First-principles data

Crystal, Symmetry, System, Theory, Remark, Highest zone-center phonon [cm-1], expt.
Al-Zn-Sn compound AlZnSn, P6_3mc, -, DFT (PBEsol), without LO-TO splitting, 215, -
trirutile zinc tantalate, -, -3% uniaxial strain along [001], r2SCAN meta-GGA, without LO-TO splitting, 894, -
titanium tritelluride, P2_1/m, -, HSE06+D3(BJ), without LO-TO splitting, 283, -
Y-In compound Y2In, P6_3/mmc, -1.2% uniaxial strain along [1-100], PET-OMat-S (machine-learned potential), without LO-TO splitting, 163, -
Hg4ZnSe2Te3, Imm2, -, DFT (PBEsol), without LO-TO splitting, 180, -
Cs2K2Mg4SbAs3, I4mm, -, PET-OMAD-S (machine-learned potential), without LO-TO splitting, 300, -
Nb2VRh, P4/mmm, +3% biaxial strain in the (001) plane, HSE06 hybrid DFT, without LO-TO splitting, 282, -
Hf-Pt-Al compound Hf6PtAl2, P-62m, at 8 GPa, r2SCAN meta-GGA, without LO-TO splitting, 346, -
yttrium ruthenium phosphide (Y2RuP), Amm2, -, PET-OMAD-S (machine-learned potential), without LO-TO splitting, 307, -
CdZn4Se4Te, Imm2, at 0.5 GPa, DFT (PBEsol), without LO-TO splitting, 229, -
Ba3OS2, P-3m1, +2.4% uniaxial strain along [1-100], DFT (PBEsol), without LO-TO splitting, 292, -
Hf-Ru-Fe-Al compound HfRuFeAl, F-43m, -, PET-OMat-S (machine-learned potential), without LO-TO splitting, 291, -
Ba-Zn-In compound BaZnIn, C2/m, -, DFT (PBEsol), without LO-TO splitting, 138, -
hafnium aluminum tin carbide (Hf4AlSnC2), P-6m2, -, DFT (PBEsol), without LO-TO splitting, 607, -
Sn3Ge2Si, Imm2, -, PET-MAD-S 1.6 (machine-learned potential), without LO-TO splitting, 366, -
MnP-type NiSi, Pnma, +2% uniaxial strain along [100], HSE06 hybrid DFT, without LO-TO splitting, 425, "NiSi (Pnma): highest zone-centre phonon 398 cm⁻¹ (film, Raman scattering at room temperature)"